Simulation summary

ZrSi2 (Cmcm) | DFT-PBEsol | mean atomic volume 16.3 Å³ per atom; vs lab value: volume = 16.71 Å³/atom (diffraction)
Pb2CSn (Ama2), +1% biaxial strain parallel to (001) | DFT-HSE06 | computed E_g 0.00 eV
MgCu2I4 (I-42m) | DFT-r2SCAN | mean atomic volume 32.6 Å³ per atom
Fe11Si (Cmmm), pressurized to 3 GPa | DFT-r2SCAN | density of electronic states g(E) within roughly 0.4 eV on either side of the Fermi level 0.585 states/eV per atom | spin polarisation in the vicinity of the Fermi level -39.24 % | maximum local spin moment 2.695 Bohr magnetons
Ti6CuTeSe (P-6) | DFT-HSE06 | formation enthalpy -0.51 eV atom⁻¹
LiNbO3-type ZnTiO3 (R3c) | rigid-ion Morse (force field) | Voigt–Reuss–Hill shear modulus 105.3 GPa | E_VRH 269.4 GPa | elastic modulus C11 355.9 GPa | elastic modulus C12 132.4 GPa | elastic modulus C13 122.1 GPa | elastic modulus C33 359.6 GPa
XeF2 (I4/mmm) | HSE06+D3(BJ) | computed E_g 4.40 eV
Pt2PdSe6 (P-31m) | BEEF-vdW | mean atomic volume 22.0 Å³ per atom
Ru4Si3Ge (R3) | DFT-r2SCAN (remark: doubtful: the gap is so narrow that the bands may be inverted) | harmonic mean of the directional hole effective masses 1.297 m_e
NiPd4In (Cmmm), pressurized to 1.5 GPa | PBEsol+DMFT | computed E_g 0.00 eV
Sr2MnReO6 (Fm-3m), pressurized to 8 GPa | AM05 (remark: doubtful) | computed E_g 0.00 eV
Cu3Pd3C2 (R32) | DFT-PBEsol | density of electronic states g(E) within roughly 0.2 eV on either side of the Fermi level 0.432 states/eV per atom
rock-salt GaTe (Fm-3m) | AM05 | density of electronic states g(E) within roughly 0.2 eV on either side of the Fermi level 0.384 states/eV per atom | avg. Fermi velocity v_F 11.83 10⁵ m/s
WS2 (Pa-3) | r²SCAN+rVV10 | mean atomic volume 17.0 Å³ per atom; vs lab value: WS2 (R3m): volume = 17.74 Å³/atom (diffraction)
InSeBr (P63mc) | DFT (LDA) | mean atomic volume 26.6 Å³ per atom
LaCu3O4 (Pm-3n), at 8 GPa | DFT-r2SCAN | density of electronic states g(E) within roughly 0.4 eV on either side of the Fermi level 0.391 states/eV per atom
YTe (P63/mmc) | DFT-PBEsol | computed E_g 0.00 eV; vs lab value: YTe (Fm-3m): band gap = 0 eV (a metal, no gap)
C2H6IP (Pbca) | rVV10 | mean atomic volume 13.3 Å³ per atom
AuCuCl6 (R-3) | LMBJ | computed minimum direct band gap 0.274 eV
La2Er2In2O (I4/mmm) | DFT-HSE06 | net magnetization 0.86 μB per atom
SnPb3O6 (R3) | optPBE-vdW | harmonic mean of the directional hole effective masses 1.265 m_e | Voigt–Reuss–Hill shear modulus 23.48 GPa | E_VRH 60.67 GPa | elastic modulus C11 141.0 GPa | elastic modulus C12 70.99 GPa
LuAu3As2 (C2/m), pressurized to 10 GPa | DFT-PBEsol | volumetric strain -8.714 %
FeRh2Al3 (P4/mmm), applied [100]–[001] shear of +5.4% | DFT-r2SCAN | density of electronic states g(E) within roughly 0.2 eV on either side of the Fermi level 0.356 states/eV per atom | strain energy E_s 15.42 meV per atom | tangential stress 7.230 GPa
HfNbSe3Te (P3m1) | rVV10 | mean atomic volume 25.5 Å³ per atom